Simulation summary

intermetallic Sc3RhNi2 (110) (space group #123), 8.9 Å film by HSE → work function 3.74 eV
PbSnS2 (lead tin sulfide) (space group #12), (010) surface plane, 4.1 Å film by GGA-PBEsol → surface formation energy 0.22 J/m^2
intermetallic AuCu3In (001) (space group #74), 12.7 Å film by HSE → work function 4.19 eV
intermetallic Ba2Mg3Zn (space group #166) by r2SCAN+SOC → mean density of states in a window of roughly ±0.4 eV centred on EF 0.883 states/eV per atom
YPd2Si2 (space group I4/mmm) by r²SCAN → atomic volume 17.0 Å³ per atom
intermetallic Ti3Mn2 (space group #123), rhenium-for-manganese substitution (Re_Mn) (site 1 of 2), 1 in 16 by r²SCAN (remark: doubtful: the cells may be in different spin or electronic states, so their differences needn't come from the stated change) → ΔE_sub -0.71 eV
BaCaN4 (space group C2) by OFR2 → mean density of states in a window of roughly ±0.4 eV centred on EF 0.483 states/eV per atom
S7SeTa4 (space group #6) by vdW-DF-cx (remark: doubtful: the cells may differ in a second way, such as a distortion that only some of them made, so their differences needn't come from the stated change) → mean density of states in a window of roughly ±0.4 eV centred on EF 0.513 states/eV per atom
intermetallic Hf3PdCu2Zn3 (space group #189) by WC → computed band gap 0.00 eV
Sc3Si (scandium silicide) (space group #62), (110) surface plane, 8.2 Å film by MGGAC → work function 3.27 eV
Hg2STe5Zn4 (space group #8), neutral mercury-site vacancy (V_Hg) (next to 1 S and 3 Te), 36-atom cell, from the pure elements by SG4 (remark: doubtful: it includes the strain energy of another functional's geometry) → formation energy 1.74 eV
CaTi2N3 (calcium titanium nitride) (space group #71), (010) surface plane, 8.3 Å film by DFT-LDA → work function 3.01 eV
IrRh2In3 (space group Cmmm), (010) surface, 6.6 Å film by r2SCAN+SOC (remark: doubtful: it includes the strain energy of another functional's geometry) → surface formation energy 1.37 J/m^2
intermetallic La2AuCu4Sn3 (space group #21), lithium-for-copper substitution (Li_Cu) (site 1 of 3), 1 in 12 by GGA-PBEsol → mean density of states in a window of roughly ±0.4 eV centred on EF 0.456 states/eV per atom
Ir4Pt5 (space group I4/mmm), neutral Pt vacancy (next to 6 Ir and 6 Pt), 27-atom cell by HSE → mean density of states in a window of roughly ±0.4 eV centred on EF 0.934 states/eV per atom
HfTi2N3 (space group P4/nmm) by HSE03 → mean density of states in a window of roughly ±0.4 eV centred on EF 0.331 states/eV per atom
wurtzite-derived Mg2N3P, antimony-for-magnesium substitution (Sb_Mg), 25% Sb by r²SCAN → net spin magnetic moment per cell 1 μB, maximum local spin moment 0.182 μB
CaZrIr2 (space group P4/mmm), neutral Ca vacancy, 32-atom cell by HISS → mean density of states in a window of roughly ±0.4 eV centred on EF 0.285 states/eV per atom
intermetallic LaSc5Zn4 (space group #123) by DFT-LDA (remark: doubtful: it includes the strain energy of another functional's geometry) → formation energy from the elements -0.29 eV per atom
AlTaSe2S2 (space group P-1) by HSE06+D3(BJ) (remark: doubtful: it includes the strain energy of another functional's geometry) → mixing enthalpy with respect to P2/m AlTaS4 and P2/m AlTaSe4 5.313 meV per atom
GeO16SiSn12 (space group #156), neutral lithium interstitial defect (Li_i), 30-atom cell by HSE → computed largest Eg near the Fermi energy 2.217 eV, computed energy gap between occupied and unoccupied states 0.000 eV
CaSnO3 (calcium tin oxide) (space group #148), yttrium-for-calcium substitution (Y_Ca), 1 in 8 by r2SCAN+rVV10 → ΔE_sub 0.18 eV
intermetallic Sc4Pd5Ag (110) (space group #123), 4.7 Å film by GGA-PBEsol → work function 3.74 eV
Hf2TiInC (hafnium titanium indium carbide) (space group #123), neutral antisite titanium on the indium sublattice (Ti_In), 30-atom cell, from the pure elements by MACE-MPA-0 (machine-learned potential) → formation energy 0.71 eV
B1 PuSb by r²SCAN → atomic volume 31.6 Å³ per atom [experimental value: volume = 30.39 Å³/atom (diffraction)]
CsKCd2P2 (space group P-3m1), (11-20) surface, 4.4 Å film by HSE → computed band gap 1.55 eV
Au3Sb2 (gold antimonide), (0001) film, about 8 Å thick by HISS → mean density of states in a window of roughly ±0.2 eV centred on EF 0.387 states/eV per atom
SrMgPdGe2 (strontium magnesium palladium germanide) (space group #119), (100) surface plane, 4.3 Å film by HSE12s → computed band gap 0.00 eV
Mo5Cr4 (space group I4/mmm), neutral Cr vacancy, 27-atom cell by r²SCAN → average outward displacement of the defect's nearest neighbors 0.008 Å, maximum host-atom displacement 0.048 Å
B27 SiTi, magnesium-for-silicon substitution (Mg_Si), 6.25% Mg by r2SCAN+D3(BJ)-ATM → mean density of states in a window of roughly ±0.4 eV centred on EF 0.438 states/eV per atom
wurtzite MnTe (space group P63mc), (11-20) surface, 8.9 Å film by r²SCAN (remark: not the ground state) → magnetization M 2.50 μ_B/atom
Mg5Pt6Al (space group Immm), Ni substituting for Pt (13-fold site), 1 in 12 by DFT-LDA → mean density of states in a window of roughly ±0.4 eV centred on EF 0.249 states/eV per atom